First-principles data

Experiment gives Mg0.5Zn0.5O (alloy) a band gap of 4.5 eV (film, metastable solid solution). We ran GW (G0W0 from PBE) on MgZnO2 (magnesium zinc oxide) (space group No. 156) (-1.6% axial strain in the [0001] direction) and found that its calculated band gap E_g is 3.45 eV.
When MoMnB4 (molybdenum manganese boride) (space group No. 47) is calculated with GGA-PBE, the ΔH_f is -0.28 eV atom⁻¹.
When La3PrO4Cl4 (space group I4mm) is calculated with GGA-PBE, the theoretical density is 5.380 g cm⁻³, the mean nearest-neighbour distance is 2.638 Å, the lattice parameter along the a axis is 5.816 Å, the unit-cell parameter c is 13.93 Å and the mean distance between the praseodymium site and the 4 closest atoms is 2.345 Å.
When Co2NiGe6 (cobalt nickel germanide) (space group No. 164) (pressurized to 3 GPa) is calculated with GGA-PBEsol, the density of electronic states g(E) within roughly 0.2 eV on either side of the Fermi level is 0.277 states/eV per atom.
Experiment gives unstrained CdTe (F-43m) a highest zone-centre phonon of 141 cm⁻¹ (Raman scattering). When zinc-blende CdTe (space group F-43m) (-0.75% biaxial strain in the (001) plane) is calculated with PBEsol+D3 (remark: without LO-TO splitting), the ω_max(Γ) is 152 cm-1.
When a nanosheet of PtO2 (platinum oxide) is calculated with GGA-PBEsol, the mean 2D Young's modulus is 137.8 N/m.
We ran MACE-MPA-0 (machine-learned potential) on Ba2ZnBi2 (space group Ibam) (+3% biaxial strain in the (010) plane, other dimensions held) and found that its ΔE vs. the undeformed cell is 13.19 meV/atom and its half-trace of the in-plane stress tensor (compression negative) is 1.658 GPa.
In the lab, LaSb (Fm-3m) shows a volume of 34.35 Å³/atom (diffraction). We ran PET-OMat-S (machine-learned potential) on rock-salt LaSb (space group Fm-3m) and found that its atomic volume is 35.1 Å^3/atom.
When WRu3O8 (tungsten ruthenium oxide) (space group No. 10) (+4.5% biaxial strain parallel to (001)) is calculated with GGA-PBEsol, the atomic volume is 10.7 Å^3/atom.
When Pb2Cs2Br3Cl3 (space group No. 166) (+1% biaxial strain parallel to (0001)) is calculated with GGA-PBEsol, the atomic volume is 38.0 Å^3/atom.
We ran rVV10 on SbBN2 (space group No. 12) (-2.4% biaxial strain parallel to (100)) and found that its lattice parameter along the a axis is 16.34 Å, its b is 2.786 Å, its unit-cell parameter c is 4.879 Å, its theoretical density is 4.872 g cm⁻³, its mean nearest-neighbour distance is 1.611 Å and its d_min(Sb–first shell) is 2.016 Å.
When MoZr2VN4 (molybdenum zirconium vanadium nitride) (space group No. 99) (using the HfZr2VN4 cell parameters) is calculated with GGA-PBE, the mean nearest-neighbour distance is 2.135 Å and the mean distance between the molybdenum site and the 6 closest atoms is 2.244 Å.
When SrCaHf2O6 (strontium calcium hafnium oxide) (space group No. 123) is calculated with GGA-PBE, the ΔH_f is -3.29 eV atom⁻¹.
When CdCl2-type NiCl2 (space group R-3m) (-4.5% biaxial strain in the (0001) plane, other dimensions held) is calculated with MACE-MPA-0+D3(BJ) (machine-learned potential), the lowest zone-center optical phonon frequency (negative if imaginary) is 157.8 cm-1.
When ZrCoGe2 (zirconium cobalt germanide) (space group No. 26) is calculated with GGA-PBEsol, the ΔH_f is -0.38 eV atom⁻¹.
When MnPd4 (space group I4/mmm) is calculated with PET-OMat-S (machine-learned potential), the bulk elastic modulus is 87 GPa.